Computed values

We ran rVV10 on PbSnTeSe [P21/m, #11] (sheared by +3.6% between the [100] and [010] axes) (remark: doubtful: the gap is so narrow that the bands may be crossed or inverted) and found that its theoretical smallest direct gap is 0.088 eV.
We ran HSE on SrCa2O3 [P-3m1] (at 4 GPa) and found that its theoretical smallest direct gap is 5.251 eV.
When Sc8S5O7 [C2, #5] is calculated with GW (G0W0 from r2SCAN), the theoretical smallest direct gap is 3.517 eV.
When LiH2PO3S [Cm] is calculated with r2SCAN50, the theoretical smallest direct gap is 8.676 eV.
When ordered In0.2Al0.8P [R3m, #160] ((0001)-plane biaxial strain: +1%, cell clamped out of plane) is calculated with HSE, the theoretical smallest direct gap is 2.750 eV.
When CaZnF4 [I41/a, #88] is calculated with DSH, the theoretical smallest direct gap is 11.48 eV.
When ScAl4N5 [I-4m2] is calculated with DFT-LDA, the theoretical smallest direct gap is 2.567 eV. Measurements on Al0.8Sc0.2N (alloy, P63mc) find a band gap of 5.0 eV (film, absorption edge from spectroscopic ellipsometry).
We ran MS-B86bl on Al2Ga2S5Se [C2, #5] and found that its theoretical smallest direct gap is 1.595 eV.
We ran HSE on Al4PAsSb2 [P-4m2, #115] and found that its theoretical smallest direct gap is 1.287 eV.
When GeSb2S2Te2 [R3m] (+1.2% shear strain between [11-20] and [0001]) is calculated with HSE (remark: doubtful: the gap is so narrow that the bands may be crossed or inverted), the theoretical smallest direct gap is 0.144 eV.
When Li2ThBr2I4 [C2/m] is calculated with HSE, the theoretical smallest direct gap is 4.025 eV.
We ran HSE on CuAl2Se3I [Cm, #8] and found that its theoretical smallest direct gap is 2.420 eV.
When SrCaAl2Si2O8F2 [C2, #5] (-2.25% (010) biaxial strain) is calculated with PBE0, the theoretical smallest direct gap is 8.115 eV.
We ran DD-RSH-CAM on Pb2SrS3 [P-3m1, #164] (with the lattice vectors of Ba2SrS3) and found that its theoretical smallest direct gap is 2.014 eV.
When ZrO2 [Pca21] (+1% biaxial strain in the (010) plane, other dimensions held) is calculated with HSE, the theoretical smallest direct gap is 5.600 eV. Experiment gives unstrained ZrO2 (monoclinic, P21/c) a smallest direct gap of 5.3 eV (electron energy loss spectroscopy).
We ran N12-SX on Sb4Se3 [Pnma, #62] (P = 1 GPa) and found that its theoretical smallest direct gap is 1.588 eV.